Computed values

compound	symmetry	functional	atomic volume [Å³/atom]	measured
Co4PSi	Pmn21	DFT (r2SCAN)	10.8	-
Ga24Li9Rh11	C2/m	DFT (r2SCAN)	13.7	-
IInTe	P21/c	r2SCAN+rVV10	39.0	volume = 38.96 Å³/atom (diffraction)
CsMoO6Te	C2	DFT (r2SCAN)	16.3	-
InIrSn	P4/nmm	DFT-PBEsol	21.1	-
Ir4P3Ru2	I-4m2	DFT (r2SCAN)	14.1	-
I5N4NaSr8	P-3m1	r2SCAN+rVV10	27.0	-
YCuCl4	I41/a	DFT (r2SCAN)	22.0	-